Task: estimate the PBEsol result for rutile manganese(II) fluoride (P4_2/mnm).
Answer: mean atomic volume 12.9 Å³ per atom
When it is measured, the volume is 13.11 Å³/atom (diffraction).

Q: What does PBEsol give for AlIn2AsSb2 (P3m1)?
A: The mean atomic volume is 30.6 Å³ per atom.

Q: What does PET-OMat-S (machine-learned potential) give for CuInRb2Cl6 (Fm-3m)?
A: The mean atomic volume is 26.8 Å³ per atom.

Task: estimate the PBE result for Zr3N2O3 (Cmc2_1) (-1.5% biaxial strain in the (001) plane).
Answer: mean atomic volume 14.3 Å³ per atom

Task: estimate the r2SCAN result for AgB (P6_3/mmc).
Answer: mean atomic volume 12.9 Å³ per atom

Task: estimate the MACE-MPA-0 (machine-learned potential) result for SiSn (R-3m).
Answer: mean atomic volume 27.1 Å³ per atom

Q: What does AM05 give for Nb3TaC2N2 (C2/m) (+1.5% biaxial strain in the (100) plane)?
A: The mean atomic volume is 11.0 Å³ per atom.

Task: estimate the r2SCAN result for Ni4GeSi3 (R3) (-2.4% biaxial strain in the (0001) plane).
Answer: mean atomic volume 11.3 Å³ per atom

Q: What does PBEsol give for PbV3 (P6_3/mmc) (-1% biaxial strain in the (0001) plane)?
A: The mean atomic volume is 15.5 Å³ per atom.
Measurements on unstrained PbV3 (Pm-3n) find a volume of 15.04 Å³/atom (diffraction).

Q: What does PET-MAD-S 1.6+D3(BJ) (machine-learned potential) give for AlSc2N3 (P-3m1)?
A: The mean atomic volume is 10.1 Å³ per atom.

Task: estimate the PBE result for NbMoCN (R3m) (at 3 GPa).
Answer: mean atomic volume 10.8 Å³ per atom

Q: What does BLYP give for Cd2TeS (P-4m2)?
A: The mean atomic volume is 32.9 Å³ per atom.

Task: estimate the LDA result for GeSi3C3Sn (Pm).
Answer: mean atomic volume 13.5 Å³ per atom

Q: What does PET-MAD-S 1.6 (machine-learned potential) give for TaSbSe5 (Cmmm) (at 20 GPa)?
A: The mean atomic volume is 24.4 Å³ per atom.

Q: What does PET-OMAD-S (machine-learned potential) give for In3BP2As2 (R3m)?
A: The mean atomic volume is 23.1 Å³ per atom.

Task: estimate the rev-vdW-DF2 result for SnBeCTe (R3m).
Answer: mean atomic volume 18.1 Å³ per atom

Task: estimate the PET-OMat-S (machine-learned potential) result for MoTa2C3 (C2/m) (-1.5% uniaxial strain along [001]).
Answer: mean atomic volume 10.9 Å³ per atom

Q: What does PBEsol give for CsGeClI2 (Pmm2)?
A: The mean atomic volume is 37.6 Å³ per atom.

Task: estimate the PET-OMat-S (machine-learned potential) result for Fe2Si (diiron silicide) (P6_3/mmc).
Answer: mean atomic volume 11.3 Å³ per atom

Q: What does r2SCAN give for B2PN (P-4m2) (-2.4% biaxial strain in the (001) plane)?
A: The mean atomic volume is 8.4 Å³ per atom.

Task: estimate the LAK result for TiHfSrBaO6 (F-43m).
Answer: mean atomic volume 13.5 Å³ per atom

Task: estimate the GFN1-xTB (tight binding) result for Co3RhSi4 (R3) (+2.4% biaxial strain in the (0001) plane).
Answer: mean atomic volume 12.5 Å³ per atom

Q: What does PBE+D3(BJ) give for Bi2Sb2Se3Te3 (Pm) (-1% biaxial strain in the (001) plane)?
A: The mean atomic volume is 29.8 Å³ per atom.

Q: What does SevenNet-l3i5 (machine-learned potential) give for AuMnP (P-62m) (remark: doubtful: it relaxed to a cell whose proportions differ from the given one's by over 8%)?
A: The mean atomic volume is 16.3 Å³ per atom.

Q: What does PET-OMat-S (machine-learned potential) give for Si5C3Ge2 (Imm2) (+1% biaxial strain in the (001) plane)?
A: The mean atomic volume is 14.3 Å³ per atom.

Q: What does GFN1-xTB (tight binding) give for hexagonal boron nitride (at 3 GPa)?
A: The mean atomic volume is 8.1 Å³ per atom.
Measurements on BN (P63/mmc) at ambient pressure find a volume of 9.04 Å³/atom (diffraction).

Q: What does PBE give for HfSiO4 (hafnium silicate) (P-4m2) (at 20 GPa)?
A: The mean atomic volume is 9.3 Å³ per atom.
As measured, HfSiO4 (I41/amd) at ambient pressure has a volume of 10.73 Å³/atom (diffraction).

Task: estimate the PET-MAD-S 1.6+D3(BJ) (machine-learned potential) result for Ga3InSe4 (Cm) (+1.6% biaxial strain in the (100) plane).
Answer: mean atomic volume 26.2 Å³ per atom

Task: estimate the PBEsol result for PbSi2C2Sn (P3m1).
Answer: mean atomic volume 17.3 Å³ per atom

Q: What does PBEsol give for Pb2SSe (R-3m) (at 1.5 GPa)?
A: The mean atomic volume is 26.4 Å³ per atom.

Q: What does LDA give for HgNa3 (Fm-3m) (at 6 GPa)?
A: The mean atomic volume is 19.9 Å³ per atom.

Q: What does PET-OMAD-S+D3(BJ) (machine-learned potential) give for chalcopyrite silver gallium sulfide (+1% biaxial strain in the (001) plane)?
A: The mean atomic volume is 20.4 Å³ per atom.
As measured, unstrained AgGaS2 (I-42d) has a volume of 21.30 Å³/atom (diffraction).